ReO3-type AlF3 | HSE06 | calculated Eg (direct): 11.00 eV [experiment: AlF3 (R-3c): band gap = 11.0 eV (approximate value)]
tetragonal InNaO2 (space group I41/amd) | DD-r2SCANH with spin-orbit coupling | calculated band gap Eg: 4.2 eV [experiment: InNaO2 (R-3m): optical gap = 3.85 eV (from a Tauc plot, at an unstated temperature, by diffuse reflectance, on a powder)]
HfZr2O3 (space group P-62m) | r2SCAN | ΔEf: -2.9 eV atom⁻¹
orthorhombic SnInF3(110) slab (space group P212121), against: Si | band alignment in G0W0 (on r2SCAN's bands) | ionization energy (G0W0): 6.79 eV | depth of the G0W0 quasiparticle conduction band edge below the vacuum level: 3.04 eV | electron barrier height Φe from silicon at the most stable surface calculated with G0W0: 1.58 eV | G₀W₀ hole barrier Φh from Si at the lowest-energy surface: 0.85 eV | lower of the G0W0 electron and hole injection barriers from silicon: 0.85 eV
cubic AlCuIr2 (space group Fm-3m) | r2SCAN | ΔEf: -0.4 eV atom⁻¹
cubic Lu2SrO4 (space group Fd-3m) | r2SCAN | r2SCAN electronic dielectric constant: 3.61
Al/2-layer ZnS/GaP(110) stack | PBE | n-type Schottky barrier height: 1.77 eV | log₁₀ D(E_midgap): 13.31 per eV and cm² | work of separation W_sep: 0.992 J/m2 | slope parameter S: 0.16
LaIr (space group Cmcm) | r2SCAN+rVV10 | mean atomic volume: 24 Å³ per atom
Pt on Ir(111) at +2% strain and 150 °C | PBE | d-band center: -2.58 eV | minimum exchange energy with the second layer: 0.51 eV | metal–adsorbate stretching frequency of CO adsorbed atop: 489 cm⁻¹ | desorption T: 413 K | fractional surface coverage (θ) of CO: 0.53 ML
fourfold-coordinated vacancy adjacent to one Sc dopant in polar HfO2 at Δμ(O) = −3 eV | r2SCAN (Freysoldt) | trap depth of the first electron: 2.03 eV | structural relaxation energy associated with the first electron: 1.11 eV | binding energy: 0.613 eV
rhombohedral SrRaO2 (space group R-3m) | r2SCAN | mean surface energy of the equilibrium morphology: 0.40 J/m2 | relative area of the most exposed facet family in the Wulff construction: 100 % | flatness of the equilibrium crystal shape: 1 | elongation of the equilibrium crystal shape: 1.01 | Wadell sphericity of the Wulff polyhedron: 0.81 | formation energy E_f of 5 nm NPs: -2.626 eV atom⁻¹
K4TeI2 (space group P-3m1) | r2SCAN+rVV10 | ΔEf: -1.4 eV atom⁻¹